DFT results

At the DFT-LDA level, ScGaN$_2$ in #8 (-0.75% biaxial strain in the (001) plane) shows a maximum distance from Sc to its first-shell neighbors of 2.128 Å and an out-of-plane strain ε$_⊥$ for the (001) orientation of 0.537 %.
According to DFT (PBE), RuIr in #187 (-3.6% biaxial strain in the (0001) plane, other dimensions held) (remark: without LO-TO splitting) has a highest optical phonon frequency at Γ of 242 1/cm.
At the DFT (PBEsol) level, AlAs in Cmcm shows a mean atomic volume of 18 A^3/atom. In experiments on AlAs (F-43m), the volume is 22.67 Å³/atom (diffraction).
According to PET-OMat-S (machine-learned potential), Ti$_2$CoAl in #123 has a ΔH$_f$ of -0.4 eV atom⁻¹.
According to GFN1-xTB (tight binding), GeSi5N8 in Pm (-2% biaxial strain in the (001) plane) has a conduction-band effective mass of 0.81 m_e.
According to PET-OMAD-S (machine-learned potential), WCoSi in #38 (+0.8% uniaxial strain along [010]) has an energy relative to the unstrained structure of 0.814 meV per atom and a σ$_{uniaxial}$ (tensile > 0) of 2.677 GPa.
At the DFT (PBEsol) level, CdSnGe2O7 in C2 (-0.8% biaxial strain in the (001) plane) shows a mean atomic volume of 13 A^3/atom.
According to MACE-MPA-0+D3(BJ) (machine-learned potential), Hf2ZrSSe5 in P3m1 (-0.8% biaxial strain in the (0001) plane) has a lowest zone-center optical phonon frequency (negative if imaginary) of 18.23 1/cm.
According to PET-OMAD-S (machine-learned potential), TiMoN$_2$ in #187 has an elastic stiffness constant C$_{44}$ of 179.4 GPa, a ν$_{VRH}$ of 0.232, a speed of sound (longitudinal, polycrystalline) of 8.651 km s⁻¹, a shear sound speed (polycrystalline) of 5.110 km s⁻¹ and a Θ$_D$ (elastic) of 793.1 K.
At the DFT-LDA level, ZrTe2 in P-3m1 (+3% biaxial strain in the (0001) plane) shows a calculated bandgap of 0.0 eV.
At the PBE+D3(BJ) level, trigonal selenium (-0.75% uniaxial strain along [11-20]) (remark: without LO-TO splitting) shows a highest optical phonon frequency at Γ of 203 1/cm. In experiments on unstrained Se (trigonal, P3121), the highest zone-centre phonon is 237 cm⁻¹ (A1 Raman).
According to GFN1-xTB (tight binding), NbWSe$_4$ in #187 (-1.5% uniaxial strain along [1-100]) (remark: doubtful: it relaxed to a cell whose proportions differ from the given one's by over 8%) has a mean density of states in a window of roughly ±0.2 eV centred on E$_F$ of 0.769 states/eV per atom, an energy relative to the unstrained structure of 1.398 meV per atom and a σ$_{uniaxial}$ (tensile > 0) of -1.705 GPa.